Calculated properties

In the lab, ZnO (P63mc) shows a volume of 11.80 Å³/atom (diffraction). GGA-PBE gives ZnO (F-43m) a volume of 12.3 Å³ per atom. DFT-LDA gives trigonal GaAl<sub>2</sub>PAs<sub>2</sub> (P3m1, no. 156) a volume of 21.8 Å³ per atom. PET-MAD-S 1.6 (machine-learned potential) predicts that In2Ga3Sb5 (Imm2) has a volume of 31.3 Å³ per atom. r2SCAN meta-GGA gives orthorhombic HfSnO<sub>4</sub> (Cmmm, no. 65) a volume of 12.3 Å³ per atom. Experimentally, Tl2S (R3) has a volume of 28.91 Å³/atom (diffraction). SevenNet-l3i5 (machine-learned potential) gives Tl2S (P63/mmc) a volume of 28.1 Å³ per atom. GGA-PBE gives NiCuAl (I4mm) (-1% biaxial strain in the (100) plane) a volume of 12.2 Å³ per atom. MACE-MPA-0 (machine-learned potential) predicts that spinel ZnGa<sub>2</sub>O<sub>4</sub> (Fd-3m, no. 227) (uniaxial strain ε = +1% along [111]) has a volume of 10.9 Å³ per atom. When unstrained SnO (P4/nmm) is measured, the volume is 17.46 Å³/atom (diffraction). DFT-LDA predicts that alpha-SnO (P4/nmm, no. 129) ((001) plane strained biaxially by -0.8%) has a volume of 16.5 Å³ per atom. GGA-PBE predicts that rhombohedral ordered Na<sub>0.5</sub>Li<sub>0.5</sub>NbO<sub>3</sub> (R3, no. 146) ((0001) plane strained biaxially by -1.6%) has a volume of 12.1 Å³ per atom. PET-OMat-S+D3(BJ) (machine-learned potential) gives trigonal ordered GaTe<sub>0.75</sub>Se<sub>0.25</sub> (P3m1, no. 156) (uniaxial strain ε = +3% along [0001]) a volume of 29.3 Å³ per atom. As measured, unstrained CrO2 (P42/mnm) has a volume of 9.50 Å³/atom (diffraction). PET-OMat-S (machine-learned potential) gives rutile CrO2 (P42/mnm) (-0.8% biaxial strain in the (110) plane) a volume of 9.9 Å³ per atom. Experiment gives NaInBr4 (P212121) a volume of 32.80 Å³/atom (diffraction). PET-MAD-S 1.6 (machine-learned potential) predicts that NaInBr4 (R-3m) has a volume of 28.9 Å³ per atom. PET-OMAD-S (machine-learned potential) predicts that tetragonal Na<sub>4</sub>MgCu (I422, no. 97) has a volume of 27.6 Å³ per atom. GGA-PBEsol predicts that orthorhombic OsTeSe (Pmn2<sub>1</sub>, no. 31) has a volume of 20.5 Å³ per atom. AM05 gives monoclinic ordered Si<sub>0.5</sub>Ge<sub>0.5</sub> (Cm, no. 8) a volume of 21.7 Å³ per atom. SevenNet-0 (machine-learned potential) predicts that RuPtO4 (Cmmm) has a volume of 11.1 Å³ per atom. Measurements on AlScO3 (Pnma) at ambient pressure find a volume of 9.30 Å³/atom (293 K, diffraction). GGA-PBE predicts that monoclinic AlScO<sub>3</sub> (C2/m, no. 12) (under 12 GPa) has a volume of 9.7 Å³ per atom. PET-OMat-S (machine-learned potential) predicts that InGa3Sb4 (Amm2) (at 2 GPa) has a volume of 30.3 Å³ per atom. GGA-PBE gives tetragonal BaTiO<sub>2</sub>S (P4/mmm, no. 123) (under 10 GPa) a volume of 15.2 Å³ per atom. r2SCAN meta-GGA predicts that hexagonal BaPtBi (P-6m2, no. 187) (under 2 GPa) has a volume of 30.3 Å³ per atom. PET-OMAD-S (machine-learned potential) predicts that rhombohedral PbCdTe<sub>2</sub> (R-3m, no. 166) has a volume of 29.9 Å³ per atom. MACE-MPA-0 (machine-learned potential) gives monoclinic ZrWO<sub>5</sub> (C2, no. 5) (atomic ordering with Amm2 symmetry) a volume of 15.0 Å³ per atom. MACE-MPA-0 (machine-learned potential) gives tetragonal Sr<sub>3</sub>ZrTiO<sub>7</sub> (I4mm, no. 107) a volume of 14.4 Å³ per atom. GGA-PBEsol predicts that tetragonal ordered Sn<sub>0.5</sub>Ge<sub>0.25</sub>Si<sub>0.25</sub> (P-4m2, no. 115) has a volume of 27.7 Å³ per atom.